* MnHgTe2 (11-20) surface (R3m), 9.1 Å thin film: DFT-PBEsol (remark: not the ground state) net magnetic moment μ 1.24 μB/atom
* TaNbCN (R3m): DFT-PBEsol mean density of states in a window of roughly ±0.4 eV centred on EF 0.310 states/eV per atom
* W3Mo4 (R3m), Ta on the W site (next to 4 Mo and 4 W), 1-in-12 replacement: rVV10 mean density of states in a window of roughly ±0.4 eV centred on EF 0.534 states/eV per atom
* HfTa2Si6 (001) surface (C222), 19.9 Å thin film: DFT-PBE work function φ 4.15 eV
* GeSi5 (Imm2): DFT-PBE volume per atom 20.9 A^3/atom
* Fe2Ni (P-3m1), (0001) surface, 4.8 Å film: DFT-PBEsol net magnetic moment μ 2.10 μB/atom
* Mo3WO12 (P1): PET-OMat-S (machine-learned potential) (remark: doubtful) formation energy referenced to the P21/c phases of WO3 and MoO3 8.937 meV per atom
* CoCuSn (11-20) surface (P63/mmc), 4.2 Å thin film: DFT-PBEsol mean density of states in a window of roughly ±0.2 eV centred on EF 1.257 states/eV per atom
* Al4P2AsSb (R3m), (11-20) surface, 6.1 Å film: DFT (LDA) EA 5.22 eV
* PtPdGeSi (P21/m): DFT-PBEsol mean density of states in a window of roughly ±0.4 eV centred on EF 0.282 states/eV per atom
* W2Mo (001) surface (Fmmm), 13.4 Å thin film: DFT-r2SCAN work function φ 4.84 eV
* Hf3NbN4 (Pm-3m): DFT-r2SCAN mean density of states in a window of roughly ±0.4 eV centred on EF 0.381 states/eV per atom
* bronze-phase titanium(IV) oxide (100) surface, 17.5 Å thin film: DFT-PBEsol average distance from each atom to its closest neighbor 1.849 Å, slab thickness between the outermost nuclei 17.28 Å, shortest interatomic contact 1.729 Å
* Sc3In3Y2N8 (Pm): DFT-PBEsol formation energy referenced to the P21/m phases of Sc3YN4 and In3YN4 42.40 meV per atom
* WIrO4 (I41md), neutral Ir-on-W antisite, 24-atom cell: DFT-r2SCAN mean density of states in a window of roughly ±0.4 eV centred on EF 0.364 states/eV per atom
* LiBa3Ru2O9 (P63/mmc), neutral O self-interstitial, supercell size: 30 atoms: DFT-PBE (remark: not the ground state; doubtful) mean density of states in a window of roughly ±0.4 eV centred on EF 0.373 states/eV per atom, spin polarization near the Fermi level 15.01 %, total magnetization of the cell 3.655 μ_B, largest atomic spin magnetic moment 1.053 μ_B
* Mo2Re (100) surface (Fmmm), 6.2 Å thin film: DFT-r2SCAN (remark: doubtful: it includes the strain energy of another functional's geometry) surface energy per unit area 3.14 J m⁻²
* Si3GeO8 (C2), neutral missing O atom (site 3 of 4), supercell size: 48 atoms: DFT-PBEsol mean radial shift ⟨Δr⟩ of the defect's first neighbours (negative if inward) -0.276 Å, largest atomic shift in the host crystal 0.923 Å
* Ge2SiN4 (Cc), neutral missing N atom (site 4 of 4), supercell size: 28 atoms: DFT-PBEsol (remark: doubtful: the cell isn't fully relaxed) total magnetization of the cell 0.470 μ_B, largest atomic spin magnetic moment 0.039 μ_B
* MgCd2Pr (Fm-3m): DFT-PBE Debye temperature from elastic constants 214.0 K
* Pt2Ni2GeSi3 (Pm), neutral missing Si atom (next to 4 Ni, 2 Pt and 2 Si), pure-element reservoirs, 32-atom supercell: DFT-r2SCAN (remark: doubtful: it includes the strain energy of another functional's geometry) energy of formation 1.33 eV
* ilmenite-type manganese metagermanate, B on the Ge site, 1-in-8 replacement: DFT-r2SCAN energy of substitution 0.01 eV
* Pt2Ni3 (C2/m): MEAM (force field) volume per atom 12.6 A^3/atom
* wurtzite gallium monophosphide (P63mc), neutral H interstitial, 36-atom simulation cell, Ga-rich chemical potentials: DFT-PBEsol energy of formation 1.84 eV
* Li4NF (001) surface (I41/a), 9.8 Å thin film: PBEsol+D3 surface energy per unit area 1.21 J m⁻²
* TiTaAl6 (Cmmm), Mg substituting for Ti, 1 in 4: DFT-PBEsol mean density of states in a window of roughly ±0.4 eV centred on EF 0.305 states/eV per atom
* cubic BaZrO3 (Pm-3m): DFT (LDA) calculated largest gap near EF 3.135 eV, calculated energy separation between the highest filled and lowest empty states 3.135 eV [observed: band gap = 5.0 eV (perovskite, powder, optical spectroscopy)]
* Pd (palladium) (Fm-3m), (111) slab, 4.5 Å thin film: DFT-PBE (remark: doubtful) mean density of states in a window of roughly ±0.2 eV centred on EF 2.472 states/eV per atom
* TaNb3Mo2 (P-3m1): SevenNet-0 (machine-learned potential) heat of formation -0.18 eV atom⁻¹
* LiGaSe2 (lithium gallium diselenide), slab cut parallel to the (11-20) plane, film thickness ~8 Å, plane indexed on the ordered lattice, Te replacing the outermost Se atoms: DFT-PBEsol ionisation energy 5.68 eV
* PtSeTe (11-20) surface (P3m1), 7.8 Å thin film: MACE-MPA-0 (machine-learned potential) surface energy per unit area 0.74 J m⁻²
* Au4Ag (001) surface (C2/m), 18.4 Å thin film: DFT-PBEsol surface energy per unit area 1.18 J m⁻²